When C7H5Br2NO2 (space group P-1) (at 2 GPa) is calculated with r2SCAN+D3(BJ), the lattice constant a is 4.058 Å, the lattice constant b is 8.497 Å, the lattice constant c is 11.32 Å, the density is 2.676 g/cm³, the mean distance to the nearest neighbour is 1.236 Å and the shortest distance from O to its first shell of neighbours is 0.979 Å. Experiment gives C7H5Br2NO2 (P-1) a = 4.259, b = 8.674, c = 12.083 Å (single crystal, 293 K, single-crystal X-ray diffraction, on the paper's own axes).
We ran r2SCAN on IrCo₂Ni₂Si₁₀ (space group R3m) (P = 3 GPa) and found that its lattice constant a is 3.783 Å, its lattice constant c is 47.16 Å, its density is 6.036 g/cm³, its mean distance to the nearest neighbour is 2.288 Å and its mean distance from the Ir site to its 8 nearest neighbours is 2.425 Å.
When Bi2Sn3Sb6 (space group R3m) is calculated with r2SCAN, the lattice constant a is 4.412 Å, the lattice constant c is 60.69 Å, the density is 7.327 g/cm³, the mean distance to the nearest neighbour is 3.011 Å, the shortest distance from Bi to its first shell of neighbours is 3.026 Å and the longest distance from Bi to its first shell of neighbours is 3.428 Å.
When W₂O₃I₂Br₂ (space group P1) is calculated with r2SCAN+rVV10, the lattice constant a is 7.433 Å, the lattice constant b is 8.390 Å, the lattice constant c is 9.101 Å, the density is 6.240 g/cm³ and the mean distance to the nearest neighbour is 2.213 Å.
When Sr₂CaPBi (space group P4/mmm) (P = 1.5 GPa) is calculated with HSE06, the lattice constant a is 5.675 Å, the lattice constant c is 5.359 Å, the density is 4.380 g/cm³, the mean distance to the nearest neighbour is 2.987 Å, the shortest distance from Ca to its first shell of neighbours is 2.679 Å and the longest distance from Ca to its first shell of neighbours is 2.679 Å.
When Ta₂W₅ (space group C2/m) (under biaxial strain of +3% in the (001) plane) is calculated with r2SCAN, the lattice constant a is 9.913 Å, the lattice constant b is 4.664 Å, the lattice constant c is 5.186 Å, the density is 17.83 g/cm³, the mean distance to the nearest neighbour is 2.742 Å and the shortest distance from Ta to its first shell of neighbours is 2.771 Å.
We ran r2SCAN on Pt4Ni3 (space group R3) (no spin) and found that its lattice constant a is 7.053 Å, its lattice constant c is 6.514 Å, its density is 16.98 g/cm³ and its mean distance to the nearest neighbour is 2.602 Å.
We ran r2SCAN on In₂B₂Al₃As₇ (space group R3m) and found that its lattice constant a is 3.936 Å, its lattice constant c is 68.42 Å, its density is 4.648 g/cm³, its mean distance to the nearest neighbour is 2.330 Å, its shortest distance from B to its first shell of neighbours is 2.055 Å and its longest distance from B to its first shell of neighbours is 2.079 Å.
When TiSnPt₂S₈ (space group C2/m) (+0.8% uniaxial strain parallel to [001]) is calculated with r2SCAN, the lattice constant a is 11.85 Å, the lattice constant b is 7.136 Å, the lattice constant c is 7.228 Å, the density is 5.318 g/cm³, the mean distance to the nearest neighbour is 2.417 Å and the shortest distance from Pt to its first shell of neighbours is 2.390 Å.
We ran r2SCAN on antifluorite dimagnesium carbide and found that its lattice constant a is 5.415 Å, its density is 2.536 g/cm³ and its mean distance to the nearest neighbour is 2.345 Å. As measured, it has a density of 2.503 g/cm³ (cubic).
We ran PBEsol on MgIr₄Ga₃ (space group R3̄m) (P = 8 GPa) and found that its lattice constant a is 4.236 Å, its lattice constant c is 20.70 Å, its density is 15.53 g/cm³, its mean distance to the nearest neighbour is 2.555 Å and its mean distance from the Ir site to its first shell of neighbours is 2.693 Å.
We ran r2SCAN on Hf6Co4Cu5Au (space group Amm2) and found that its lattice constant a is 6.348 Å, its lattice constant b is 11.66 Å, its lattice constant c is 6.692 Å, its density is 12.21 g/cm³, its mean distance to the nearest neighbour is 2.562 Å and its shortest distance from Hf to its first shell of neighbours is 2.539 Å.